First-principles data

NbSb2 [C2/m] | vdW-DF3-opt2 | formation energy per atom: -0.26 eV per atom
RbLiSO₄ [I4̄] | hybrid DFT (HSE06) | formation energy per atom: -1.95 eV per atom
Ni₂TiTe₂ [P3̄m1] | DFT (PBE) | formation energy per atom: -0.47 eV per atom
ZnCN₂ [C2/c] | DFT (r2SCAN) | formation energy per atom: -0.11 eV per atom
Zr₂Rh [P6₂22] | DFT (PBEsol) | formation energy per atom: -0.56 eV per atom
Cs₂AgAuCl₆ [I4/mmm] | r²SCAN+rVV10 | formation energy per atom: -1.38 eV per atom
K3Li(SO4)2 [P-3m1] | DFT (r2SCAN) | formation energy per atom: -2.02 eV per atom
L12 LuAl₃ | DFT (r2SCAN) | formation energy per atom: -0.45 eV per atom
BaNb4O6 [P4/mmm] | r²SCAN+rVV10 | formation energy per atom: -2.73 eV per atom
B2 ZrCo [Pm-3m] | DFT (r2SCAN) | formation energy per atom: -0.32 eV per atom; vs observed: formation enthalpy = -71.6 kJ/mol (298 K, direct synthesis calorimetry)
LiPd [Fd3̄m] | DFT (r2SCAN) | formation energy per atom: -0.30 eV per atom
KV3Sb5 [P6/mmm] | r²SCAN+rVV10 | formation energy per atom: -0.30 eV per atom
K₂SbO(PO₄) [P4/nmm] | DFT (r2SCAN) | formation energy per atom: -2.09 eV per atom
La₃Cu₄P₄O₂ [I4/mmm] | r²SCAN+rVV10 | formation energy per atom: -1.59 eV per atom
Th₂FeSi₃ [P6/mmm] | DFT (r2SCAN) | formation energy per atom: -0.68 eV per atom
K₂PbO₃ [Cmc2₁] | DFT (r2SCAN) | formation energy per atom: -1.37 eV per atom
GaAsO₄ [I4̄] | DFT (r2SCAN) | formation energy per atom: -1.64 eV per atom; vs observed: GaAsO4 (P3121): formation enthalpy = -240.6 kcal/mol (298 K)
Li₂Zn₅ [P6/mmm] | r²SCAN+rVV10 | formation energy per atom: -0.07 eV per atom
B20 PtGa | DFT (r2SCAN) | formation energy per atom: -0.68 eV per atom; vs observed: formation enthalpy = -115 kJ/mol (give or take 0.024, by direct synthesis calorimetry)
SrSb₂S₄ [R3̄m] | r²SCAN+rVV10 | formation energy per atom: -0.83 eV per atom
InReO4 [I41/a] | r²SCAN+rVV10 | formation energy per atom: -1.58 eV per atom
K₂TlAsS₃ [P2₁3] | r²SCAN+rVV10 | formation energy per atom: -0.87 eV per atom
LiOs₂Be₇Si₂ [R3m] | DFT (r2SCAN) | formation energy per atom: -0.32 eV per atom
KLi₃TiSe₄ [P4̄3m] | r²SCAN+rVV10 | formation energy per atom: -1.38 eV per atom
Ba₂YAuO₆ [Fm3̄m] | DFT (r2SCAN) | formation energy per atom: -2.32 eV per atom
CaHgOBr₂ [C2/m] | DFT (r2SCAN) | formation energy per atom: -1.62 eV per atom
K₂AgCl₃ [Imm2] | r²SCAN+rVV10 | formation energy per atom: -1.71 eV per atom
Sb(SO₄)F [Cc] | DFT (r2SCAN) | formation energy per atom: -1.60 eV per atom
RhTe2 [Fm-3m] | DFT (r2SCAN) | formation energy per atom: -0.12 eV per atom
AgI₂ [P2₁/c] | r²SCAN+rVV10 | formation energy per atom: -0.14 eV per atom
Cu₂MgHfSe₄ [Pm] | DFT (r2SCAN) | formation energy per atom: -0.95 eV per atom
1T-Nb2CS2 [P-3m1] | DFT (r2SCAN) | formation energy per atom: -1.03 eV per atom